First-principles data

## orthorhombic Cd2MnSeTe2 (Imm2), under biaxial strain of -2% in the (001) plane
r²SCAN results
magnetic moment per atom: 0.83 μB/atom

## rutile HfO2 (P42/mnm), +2.4% biaxial strain in the (001) plane
MACE-MPA-0 (machine-learned potential) results
average volume per atom: 13.2 A^3/atom
experiment: unstrained HfO2 (P21/c): volume = 11.53 Å³/atom (diffraction)

## trigonal Pt4S3Se5 (P3m1), ordered P3m1 structure with 38% unlike-atom pairs
rev-vdW-DF2 results
density of electronic states g(E) within roughly 0.4 eV on either side of the Fermi level: 0.271 states/eV per atom
total energy minus that of the P3m1 configuration in which 25% of pairs are unlike: 0.836 meV per atom

## orthorhombic TaNb2CN2 (Immm), under uniaxial strain of +1.5% in the [010] direction
PBEsol results
longest C bond length in the first coordination shell: 2.232 Å
average strain perpendicular to the loading direction: -0.225 %

## cubic perovskite BiAlO3, under an applied pressure of 4 GPa
PBEsol+D3(BJ) results
average volume per atom: 10.2 A^3/atom

## CdHgSSe (P3m1)
r²SCAN results
average volume per atom: 27.5 A^3/atom

## orthorhombic AlB5P6 (Amm2)
LDA results
density of electronic states g(E) within roughly 0.4 eV on either side of the Fermi level: 0.066 states/eV per atom

## W2NbGeSi5 (Cm)
MACE-MPA-0 (machine-learned potential) results
remark: without LO-TO splitting
top zone-centre optical mode: 376 cm⁻¹

## rutile germanium dioxide (P42/mnm), under uniaxial strain of -0.75% in the [001] direction
PET-OMAD-S (machine-learned potential) results
average volume per atom: 9.4 A^3/atom
experiment: unstrained GeO2 (P42/mnm): volume = 9.21 Å³/atom (diffraction)

## rhombohedral strontium titanate (SrTiO3) (R3m), under biaxial strain of +0.75% in the (11-20) plane
GW (G0W0 from PBE) results
computed band gap: 3.76 eV
experiment: unstrained SrTiO3 (Pm-3m): band gap = 3.2 eV (powder, photoelectrochemical photocurrent spectrum)

## Ag2SiTeO6 (R3), +2.4% biaxial strain in the (0001) plane
MACE-MPA-0 (machine-learned potential) results
ΔE vs. the undeformed cell: 12.05 meV per atom
direction-averaged in-plane stress σ_ip (positive for tension): 6.183 GPa

## orthorhombic ErFe2RhGe2 (Cmmm)
PBE results
average volume per atom: 15.6 A^3/atom

## MgCdSn2O6 (R3)
PBEsol results
remark: doubtful: it includes the strain energy of another functional's geometry
ΔH_f: -1.83 eV/atom

## tetragonal TiGeO4 (P-4m2)
PBEsol results
remark: doubtful: it includes the strain energy of another functional's geometry
ΔH_f: -2.27 eV/atom

## orthorhombic Pb3ZrTi2O9 (Cmm2)
PBE+rVV10L results
remark: doubtful: it includes the strain energy of another functional's geometry
ΔH_f: -2.45 eV/atom

## normal spinel iron orthotitanate
PET-OMat-S (machine-learned potential) results
bulk modulus B_0: 153 GPa
experiment: bulk modulus = 147 GPa (spinel)

## PbSn3O4, two-dimensional (2D) nanosheet
SevenNet-0 (machine-learned potential) results
ΔH_f: -1.28 eV/atom

## stannite-type Cu2ZnGeTe4
HSE06 results
computed band gap: 0.34 eV

## RbK5Br6 (C2/m)
PBE+D3(BJ) results
hole eff. mass (directional harmonic avg.): 1.313 m_0

## platinum diselenide (PtSe2), two-dimensional (2D) nanosheet
LDA results
VBM depth below vacuum: 5.72 eV

## rock-salt lithium fluoride, under an applied pressure of 7.5 GPa
GW (G0W0 from PBE) results
computed E_g^dir: 14.60 eV
experiment: LiF (Fm-3m) at ambient pressure: band gap = 14.2 eV (bulk)

## purple plague (AuAl2)
PBE results
density: 7.501 g/cc
mean nearest-neighbour distance: 2.623 Å
length of lattice vector a: 6.057 Å
average Au-site bond length (8 nearest neighbors): 2.623 Å
experiment: density = 7.71 g/cm³ (fcc, X-ray density from lattice constant), a = 5.99 Å (C1 (fluorite or antifluorite type))

## hexagonal gallium phosphide (GaP) (P63mc), cell parameters taken from GaAs
PBEsol results
elastic stiffness constant C33: 125.8 GPa
elastic stiffness constant C44: 39.06 GPa
ν_H: 0.132
longitudinal wave speed c_L in a polycrystal: 5.394 km s⁻¹
S-wave velocity of the polycrystalline material: 3.511 km s⁻¹
Debye temperature from elastic constants: 405.1 K
experiment: unstrained GaP (F-43m): Poisson's ratio = 0.31 (single crystal), longitudinal speed of sound = 6.3 km/s, transverse speed of sound = 3.75 km/s; unstrained GaP (zincblende, F-43m): Debye temperature = 445 K

## orthorhombic Au3PdCu4Sn4 (Amm2), under uniaxial strain of -1.5% in the [100] direction
PBEsol results
average volume per atom: 17.2 A^3/atom